Calculated properties

| formula | space group | case | functional | remark | result | measured |
|---|---|---|---|---|---|---|
| MgCoRuZr | F-43m, no. 216 | - | PBEsol+DMFT | - | largest persistent d-electron local moment in the paramagnet 0.187 μB; largest instantaneous d-shell moment m_inst 1.414 μB; ratio of the quasiparticle effective mass to the band mass 1.235 | - |
| ZrGeSiN4 | Imma, no. 74 | -0.5% biaxial strain in the (001) plane | HSE06 hybrid DFT | - | calculated E_gap 1.6 eV | - |
| C18H12N2O2 | C2, no. 5 | - | rVV10 | doubtful: the cell isn't fully relaxed | volume 10 A^3/atom | - |
| ordered AgSbSe0.5S2.5 | Cm, no. 8 | at 1.5 GPa | r2SCAN meta-GGA | - | longest Ag–neighbour distance in the first coordination sphere 2.742 Å; volumetric strain -4.029 % | - |
| Zr3CN2 | P-3m1, no. 164 | - | PET-OMat-S (machine-learned potential) | - | G_Hill 140.8 GPa; VRH Young's modulus 349.6 GPa; ΔE relative to the P-6m2 configuration -11.87 meV/atom; ν (Hill average) 0.241; polycrystalline longitudinal sound velocity 7.703 km/s; polycrystalline transverse sound velocity 4.497 km/s | - |
| Ag2YSi2 | I4/mmm, no. 139 | - | BLYP | - | formation energy from the elements -0.3 eV per atom | - |
| Al5Ni4Ti | P4/mmm, no. 123 | +2% biaxial strain in the (001) plane, other dimensions held | DFT (PBEsol) | - | near-Fermi-level density of states (DOS, window half-width ≈ 0.2 eV) 0.516 states/eV per atom; elastic strain energy 9.966 meV/atom; mean in-plane normal stress in the tension-positive convention 6.331 GPa | - |
| Al2AuPd | Fm-3m, no. 225 | - | DFT (PBEsol) | - | formation energy from the elements -0.6 eV per atom | - |
| Fe3WSi2 | P4/mmm, no. 123 | - | r2SCAN meta-GGA | - | volume 11 A^3/atom | - |
| Ga2PN | Amm2 | - | rev-vdW-DF2 | - | reflectance (589 nm) 31.43 %; refractive index at 589 nm 3.444; extinction coefficient κ (λ = 589 nm) 0.583; refractive index at 193 nm 1.590; extinction coefficient κ (λ = 193 nm) 2.344 | - |
| stannite-type SnCdCu2Te4 | - | - | r2SCAN meta-GGA | - | calculated E_gap 0.2 eV | - |
| Sc2OsNi | P4/mmm | - | r2SCAN meta-GGA | - | density ρ 8.759 g/cc; mean nearest-neighbour (NN) spacing 2.751 Å; unit cell dimension a 3.212 Å; lattice constant c 6.226 Å; average nearest-neighbor distance at the 8-coordinate Os site 2.748 Å | - |
| Nb7Cr3 | C2/m, no. 12 | - | r2SCAN meta-GGA | - | near-Fermi-level density of states (DOS, window half-width ≈ 0.2 eV) 1.003 states/eV per atom | - |
| MgHg5S2Te4 | P3m1 | -1.2% biaxial strain in the (0001) plane | PBEsol+D3 | - | elastic strain energy 2.388 meV/atom; mean in-plane normal stress in the tension-positive convention -1.105 GPa | - |
| Pb3Ba | R-3m, no. 166 | - | DFT (PBEsol) | - | volume 32 A^3/atom | - |
| C27H22N2O | P-1, no. 2 | at 3 GPa | DD-r2SCANH | - | calculated smallest direct gap 3.379 eV | - |
| PbTeWO6 | P3 | - | r2SCAN meta-GGA | - | G_Hill 28.92 GPa; VRH Young's modulus 72.70 GPa; elastic stiffness constant C11 138.2 GPa; elastic stiffness constant C12 59.41 GPa; elastic stiffness constant C13 21.70 GPa | - |
| ordered Cd0.5Zn0.5SiO3 | P3m1, no. 156 | - | B3LYP | - | calculated E_gap 2.0 eV | - |
| ZnPd2RuSc4 | R-3m, no. 166 | - | r2SCAN meta-GGA | - | compression modulus 115 GPa | - |
| La6GeSb2 | Amm2 | - | r2SCAN meta-GGA | - | formation energy from the elements -0.9 eV per atom | - |
| Al5NiPtRu3 | P4mm, no. 99 | - | r2SCAN meta-GGA | - | volume 13 A^3/atom | - |
| Y3MnAl3SiGe | P-6 | no spin | DFT-LDA | - | calculated E_gap 0.0 eV | - |
| Pb2IrCa | Cmcm, no. 63 | -1% biaxial strain in the (001) plane | r2SCAN meta-GGA | - | longest Ir–neighbour distance in the first coordination sphere 3.216 Å; strain perpendicular to the (001) plane 1.371 % | - |
| Fe4PtZr5 | P4/mmm, no. 123 | spins alternating (100) planes | r2SCAN meta-GGA | - | magnetic moment 0.0 μB/atom | - |
| BiO2 | I41/amd, no. 141 | - | DFT-LDA | doubtful: it includes the strain energy of another functional's geometry | relative total energy (C2/c phase taken as zero) 111.8 meV/atom | - |
| Pt6Rh2Mn | C2/m, no. 12 | on the lattice of MnRh2Ni6 | HISS | - | calculated E_gap 0.0 eV | - |
| CS2 | P42/mnm, no. 136 | +2.25% biaxial strain in the (001) plane, other dimensions held | vdW-DF | without LO-TO splitting | highest Γ-point phonon frequency 1484 cm-1 | unstrained CS2 (Cmce): highest zone-centre phonon = 1530 cm⁻¹ (ATR infrared) |
| FeTaN4 | P21212, no. 18 | - | r2SCAN meta-GGA | - | density ρ 9.058 g/cc; mean nearest-neighbour (NN) spacing 1.604 Å; unit cell dimension a 4.015 Å; unit-cell parameter b 4.649 Å; lattice constant c 5.752 Å; average nearest-neighbor distance at the 6-coordinate Ta site 2.106 Å | - |
| VMoPd10 | C2/m | - | PET-OMat-S (machine-learned potential) | without LO-TO splitting | highest Γ-point phonon frequency 226 cm-1 | - |
| ScCoBC | Pm | Pm order with 33% unlike pairs | r2SCAN meta-GGA | - | formation energy from the elements -0.4 eV per atom | - |
| NbZrMoN2 | R3m, no. 160 | - | r2SCAN meta-GGA | - | formation energy from the elements -1.1 eV per atom | - |
| In7N2PAs4 | Imm2, no. 44 | at 3 GPa | r2SCAN meta-GGA | - | longest As–neighbour distance in the first coordination sphere 2.574 Å; volumetric strain -3.694 % | - |